AgHg2AsO4 (Pbam): theory against experiment

Volume: lab: 16.38 Å³/atom (diffraction) | calculated: r2SCAN meta-GGA 16.62 Å³/atom